AgSnF7 (Cm, No. 8) by r2SCAN meta-GGA -> magnetic moment 0.00 μ_B/atom
TlAsO3 (P-31m) by r2SCAN meta-GGA -> average electron effective mass 0.42 m0
LaMo2P2 (I4/mmm, No. 139) by r2SCAN meta-GGA -> mass density 6.85 g/cc, energy of cohesion 5.22 eV per atom, total density of states (TDOS) at EF 0.812 per eV per atom
LuAsO4 (I41/amd, No. 141) by r2SCAN meta-GGA -> mass density 6.91 g/cc, energy relative to the most stable decomposition products -207 meV atom⁻¹, energy of cohesion 5.67 eV per atom
Sr2UN3Cl (P63/mmc, No. 194) by r2SCAN meta-GGA -> mass density 5.79 g/cc, energy relative to the most stable decomposition products -72 meV atom⁻¹, energy of cohesion 5.28 eV per atom
CaSO4 (I222, No. 23) by r2SCAN meta-GGA -> cell volume per atom 14.0 Å³ per atom [observed: CaSO4 (Cmcm): volume = 12.63 Å³/atom (diffraction)]
Li2Pt (P-3m1) by r2SCAN meta-GGA -> electrical resistivity due to phonon scattering at 300 K along the least resistive direction 2.78 uOhm cm, resistivity anisotropy ρ_max/ρ_min 5.49, ρph(77 K) from Ziman's formula with r2SCAN 1.07 uOhm cm, r2SCAN relative temperature coefficient of the electron-phonon resistivity, d(ln ρ)/dT, at 300 K 0.37 % per K, r2SCAN Drude scattering time τ at 300 K 23.0 fs, ħω_p (r²SCAN) 5.90 eV
PaPt2B2C (I4/mmm) by r2SCAN meta-GGA -> magnetic moment 0.00 μ_B/atom
RaBiO2Br (Cmcm, No. 63) by r2SCAN meta-GGA -> electronic contribution to the dielectric constant from r2SCAN 4.06
YH2Se2Br (P21/m, No. 11) by rev-vdW-DF2 -> mass density 4.28 g/cc, energy relative to the most stable decomposition products 60 meV atom⁻¹
BeTe (F-43m), (110) surface by r2SCAN meta-GGA -> valence band maximum below the vacuum level 5.49 eV
ordered CrSI0.5Br0.5 (Pmm2, No. 25) by r2SCANh -> r2SCANh band gap 1.50 eV, Eg,dir − Eg (r2SCANh) 0.07 eV
MgBeC (P4/nmm) by r2SCAN meta-GGA -> static dielectric constant 21.6
KLaO2 (R-3m, No. 166) by HSE06 hybrid DFT -> cell volume per atom 18.6 Å³ per atom [observed: volume = 18.49 Å³/atom (diffraction)]
ordered Ta0.5Nb0.5B2 (Cmcm, No. 63) by r2SCAN, from the Fermi surface -> ⟨ωp⟩ 8.23 eV
InTaS2 (P63/mmc, No. 194) by r2SCAN, from the optical spectrum -> Drude plasma energy ħω_p 4.02 eV
CaSnSiO5 (C2/c, No. 15) by HSE06 hybrid DFT -> computed Eg^dir 5.43 eV
Ti3PO2 (P-3m1, No. 164) by r2SCAN meta-GGA -> maximum on-site magnetic moment 0.81 μB, net magnetization 0.00 T, absolute spin polarisation at the Fermi level 0.0 %
Ag3I2Cl (R3m, No. 160) by r2SCAN+D4 -> magnetic moment 0.00 μ_B/atom
Sr8Cu3In4N5 (Immm) by r2SCAN+rVV10 -> formation energy per atom -0.66 eV per atom
BaAu3Ge (I4mm) by DFT (PBE) -> formation energy per atom -0.53 eV per atom
LiOsB (P4/nmm, No. 129) by r2SCAN+rVV10, from the optical spectrum -> Drude plasma energy ħω_p 3.32 eV
ZnZr(BO3)2 (R-3, No. 148) by r2SCAN meta-GGA -> larger of the average electron and hole effective masses 4.98 m0, average effective mass m* of the heavier charge carrier relative to that of the lighter one 3.58
CaCO3 (P21, No. 4) by r2SCAN meta-GGA -> magnetic moment 0.00 μ_B/atom